DFT results

| Compound | Symmetry | System | Method | Remark | Result | experiment |
|---|---|---|---|---|---|---|
| Al6C3N2 | R-3m | - | r2SCAN meta-GGA | - | volumetric mass density 3.04 g cm⁻³; energy relative to the most stable decomposition products 101 meV/atom; cohesive energy per atom 5.54 eV atom⁻¹ | density 3.04 g/cm³ |
| rosiaite-type PbSb2O6 | - | wavelength: 254 | HSE06 with independent particles, at long wavelengths | - | long-wavelength refractive index (HSE06-IPA) 1.94; zero-frequency IPA birefringence from the HSE06 band structure 0.007 | refractive index 2.092 (at 589 nm, in the basal plane, immersion in Cargille liquids) |
| LiTm7Ta8C16 | P-1 | - | r2SCAN meta-GGA | 4f moments left out | net spin moment 0.00 μB/atom | - |
| ordered InSb0.5P0.5 | I-42d | - | r2SCAN with spin-orbit coupling | - | signed inversion gap at the r2SCAN level (positive if normal, negative if inverted) 0.39 eV | - |
| Ga3AlAs4 | I-42m | (110) surface | r2SCAN meta-GGA | - | surface formation energy 0.75 J m-2 | - |
| ZrOSe | P2_13 | - | r2SCAN meta-GGA | - | theoretical bandgap energy 2.36 eV | - |
| BaMn2Ge2 (105) surface | I4/mmm | - | r2SCAN meta-GGA | - | surface formation energy 0.86 J m-2 | - |
| ordered CdTe0.25S0.75 | R3m | - | QSGW | - | lowest direct quasiparticle bandgap at the QSGW level 1.37 eV | - |
| RbGd2CuSe4 | Cmcm | - | r2SCAN meta-GGA | - | shear modulus of elasticity 27 GPa; modulus of elasticity 68 GPa | - |
| CaYIO6 | P-31c | - | r2SCAN+U, scaled to measurement | - | Mn²⁺ emission energy (r2SCAN+U) 2.33 eV | - |
| Sn2Te3 | R-3m | - | rev-vdW-DF2 | - | formation enthalpy -0.21 eV atom⁻¹ | - |
| Zr2Ti2Co2Al5 | P2/m | - | r2SCAN meta-GGA | - | K_0 117 GPa | - |
| Pd5BiSe (001) surface | P4/mmm | - | RPBE | - | O adsorption energy (RPBE) 2.214 eV; RPBE-calculated adsorption energy E_ads for OOH 4.45 eV; RPBE adsorption energy of O relative to that of OOH -2.23 eV | - |
| B3 BeTe | - | Cu_{Be} | the study of a defect (r2SCAN, against HSE06's band edges) | - | formation energy of the defect with the Fermi level at mid-gap, under growth conditions that favour it -0.13 eV | - |
| brownmillerite Sr2In2O5 | Ima2 | - | r2SCAN meta-GGA | - | electronic part of the relative permittivity at the r²SCAN level 3.85 | - |
| Pd4Cu5Al | P-1 | - | r2SCAN+rVV10 | - | formation enthalpy -0.31 eV atom⁻¹ | - |
| KDyZnO3 | Cmcm | - | HSE06 hybrid DFT | 4f levels left out | theoretical bandgap energy 4.29 eV | - |
| Y2BC | C2/m | - | vdW-DF3-opt2 | - | average volume per atom 18.4 Å³ per atom | - |
| ordered MnSb0.25As0.75 | P-6m2 | - | r2SCAN+rVV10 | - | lowest antisite pair formation energy -0.14 eV | - |
| Cu4MnTe4 | P-3m1 | - | r2SCAN meta-GGA | the magnetic order is undecided | net spin moment 0.00 μB/atom | - |
| KTaWO6 | Ima2 | - | r2SCAN+rVV10 | - | net spin moment 0.00 μB/atom | - |
| La12Y11GaO24(O2)12 | Cm | - | HSE06 hybrid DFT | - | theoretical band gap with SOC 5.10 eV | - |
| Sc8C3N | R-3m | (0001) surface | r2SCAN+rVV10 | - | work function 4.37 eV | - |
| Tl2Hg3S4 | C2/c | - | r2SCAN+rVV10 | - | formation enthalpy -0.31 eV atom⁻¹ | - |